{"formula": "Mg2ZnO3", "sg": "Immm, No. 71", "case": "(010) in-plane biaxial strain of -1.6%", "xc": "GGA-PBEsol", "computed smallest direct gap [eV]": 3.613}
{"formula": "SrAu2O4", "sg": "I4_1/a, No. 88", "xc": "HSE06@PBE", "computed smallest direct gap [eV]": 3.386}
{"formula": "LiTaO3", "sg": "R3c, No. 161", "case": "under 12 GPa pressure", "xc": "GLLB-SC", "computed smallest direct gap [eV]": 6.779, "observed": "LiTaO3 (R3c) at ambient pressure: smallest direct gap 4.9 eV (298 K)"}
{"formula": "Ge5SiP6", "sg": "Cm", "case": "+1.2% uniaxial strain along [100]", "xc": "PBE+D3(BJ)", "computed smallest direct gap [eV]": 0.506}
{"formula": "ordered W0.25Mo0.75Se2", "sg": "Imm2, No. 44", "xc": "GFN1-xTB (tight binding)", "computed smallest direct gap [eV]": 1.375}
{"formula": "Ba3Si6N4O9", "sg": "P3, No. 143", "case": "(0001) in-plane biaxial strain of +1.5%", "xc": "GGA-PBEsol", "computed smallest direct gap [eV]": 4.537}
{"formula": "CsLuS2O8", "sg": "C2/m", "xc": "GGA-PBE", "computed smallest direct gap [eV]": 5.627}
{"formula": "Sn2HfS6", "sg": "P-3m1, No. 164", "xc": "HSE06@PBE", "computed smallest direct gap [eV]": 2.484}
{"formula": "HfZr3O8", "sg": "C2/m", "case": "-4.5% uniaxial strain along [010], other dimensions held", "xc": "BLYP", "computed smallest direct gap [eV]": 3.743}
{"formula": "In3GaP4", "sg": "Cm", "xc": "GGA-PBE", "computed smallest direct gap [eV]": 0.519, "observed": "In0.75Ga0.25P (P63mc): band gap 1.6 eV (nanostructure, 10 K, photoluminescence assigned to band-to-band emission)"}
{"formula": "Sc2AlN3", "sg": "P-3m1", "xc": "HSE", "computed smallest direct gap [eV]": 3.027}
{"formula": "Ag2LiCl2Br", "sg": "P3m1, No. 156", "case": "(0001) in-plane biaxial strain of +3%", "xc": "revPBE", "computed smallest direct gap [eV]": 1.928}
{"formula": "ordered Si0.5Ge0.5O2", "sg": "Cmmm, No. 65", "xc": "PBEsol0", "computed smallest direct gap [eV]": 5.816}
{"formula": "polar orthorhombic ZrO2", "case": "+2.4% strain along [001], no Poisson relaxation", "xc": "GGA-PBEsol", "computed smallest direct gap [eV]": 3.847, "observed": "unstrained ZrO2 (monoclinic, P21/c): smallest direct gap 5.3 eV (electron energy loss spectroscopy)"}
{"formula": "LiInHf2O6", "sg": "Pmm2, No. 25", "xc": "rev-vdW-DF2", "computed smallest direct gap [eV]": 2.296}
{"formula": "rutile SnO2", "sg": "P4_2/mnm, No. 136", "xc": "GGA-PBEsol", "computed smallest direct gap [eV]": 1.165, "observed": "band gap 3.6 eV (tetragonal)"}
{"formula": "InGaSSe", "case": "sheet", "xc": "HSE06@PBE", "computed smallest direct gap [eV]": 2.193}
{"formula": "cubic CsPbCl3", "case": "(001)-plane biaxial strain: +1.6%, cell clamped out of plane", "xc": "HSE06@PBE", "computed smallest direct gap [eV]": 2.886}
{"formula": "Pb2ZrSnO6", "sg": "I4/m, No. 87", "xc": "HSE06@PBE", "computed smallest direct gap [eV]": 3.496}
{"formula": "PbSc2B2O7", "sg": "R32, No. 155", "case": "+2% [0001] uniaxial strain", "xc": "HSE", "computed smallest direct gap [eV]": 5.667}
{"formula": "ordered inverse spinel Mg2TiO4", "case": "(001) in-plane biaxial strain of -3%", "xc": "AM05", "computed smallest direct gap [eV]": 3.483}
{"formula": "Pb2TiSnO6", "sg": "P4mm", "case": "-0.5% uniaxial strain along [001]", "xc": "GGA-PBEsol", "computed smallest direct gap [eV]": 2.020}
{"formula": "ordered WSe0.75Te1.25", "sg": "P3m1, No. 156", "xc": "rev-vdW-DF2", "computed smallest direct gap [eV]": 0.896}
{"formula": "Sr3ZrHfTiO9", "sg": "Amm2, No. 38", "case": "under 6 GPa pressure", "xc": "DFT-LDA", "computed smallest direct gap [eV]": 2.886}
{"formula": "WMo2S6", "case": "sheet", "xc": "revPBE", "computed smallest direct gap [eV]": 1.699}
{"formula": "Rb2LiInCl6", "sg": "P4/mmm, No. 123", "case": "same cell size and shape as Cs2LiInCl6", "xc": "HSE06@PBE", "computed smallest direct gap [eV]": 2.773}
{"formula": "rhombohedral Bi2Se3", "xc": "DFT-LDA", "remark": "doubtful: the gap is so narrow that the bands may be crossed or inverted", "computed smallest direct gap [eV]": 0.019, "observed": "band gap 0.3 eV (298 K)"}
{"formula": "Hf3SnO8", "sg": "P2/m, No. 10", "case": "under 3 GPa pressure", "xc": "GGA-PBE", "computed smallest direct gap [eV]": 3.090}
{"formula": "spinel Sn3N4", "sg": "Fd-3m, No. 227", "case": "under 9 GPa pressure", "xc": "r²SCAN", "computed smallest direct gap [eV]": 1.367, "observed": "Sn3N4 (γ, spinel, Fd-3m) at ambient pressure: band gap 1.6 eV (direct, approximate)"}
{"formula": "BN", "sg": "Fmm2, No. 42", "case": "-1% [010] uniaxial strain", "xc": "GFN1-xTB (tight binding)", "computed smallest direct gap [eV]": 3.843, "observed": "BN (hexagonal (layered), P63/mmc): smallest direct gap 6.42 eV (film, 300 K, photocurrent excitation spectroscopy)"}
{"formula": "Pb2OS", "sg": "P-4m2", "case": "on the lattice of Sn2OS", "xc": "r²SCAN+rVV10", "computed smallest direct gap [eV]": 0.185}
{"formula": "ordered AlP0.5Sb0.5", "sg": "R3m, No. 160", "case": "(0001) in-plane biaxial strain of -0.5%", "xc": "GW (G₀W₀@PBE)", "computed smallest direct gap [eV]": 1.166}